Simulation summary

When orthorhombic PbZrSr$_{2}$O$_{6}$ (Amm2) is calculated with SCAN (remark: doubtful: it includes the strain energy of another functional's geometry), the formation energy is -2.74 eV/atom.
We ran PET-OMat-S (machine-learned potential) on L12 TiNi3 (Pm-3m) and found that its shear modulus (Hill average) is 92.43 GPa, its Young's modulus (Hill average) is 239.2 GPa, its elastic constant C11 is 277.6 GPa, its elastic constant C12 is 151.8 GPa, its elastic constant C44 is 119.7 GPa and its Poisson's ratio (Hill average) is 0.294.
When tetragonal TaTiPb$_{2}$O$_{6}$ (P4/mmm) is calculated with DFT (LDA) (remark: doubtful), the net magnetic moment is 0.00 μB/atom.
We ran DFT-PBEsol on Ti3NbCo12 (Cmmm) and found that its volume is 11.1 Å³/atom.
When tetragonal ordered Cd$_{0.5}$Hg$_{0.5}$Se (P$\bar{4}$m2) is calculated with PET-OMAD-S (machine-learned potential), the shear modulus (Hill average) is 14.59 GPa, the Young's modulus (Hill average) is 39.93 GPa, the elastic constant C11 is 75.65 GPa, the elastic constant C12 is 31.53 GPa, the elastic constant C13 is 45.33 GPa and the elastic constant C33 is 60.68 GPa.
We ran SevenNet-l3i5 (machine-learned potential) on cubic InAs (F$\bar{4}$3m) ((110)-plane biaxial strain: +1.5%) and found that its volume is 30.2 Å³/atom. In experiments on unstrained InAs (F-43m), the volume is 27.79 Å³/atom (diffraction).
We ran DFT (LDA) on HgPbSTe (R3m) and found that its calculated band gap is 0.15 eV.
When orthorhombic Cr$_{2}$CdP$_{2}$O$_{10}$ (Fddd) is calculated with DFT-r2SCAN, the net magnetic moment is 0.27 μB/atom.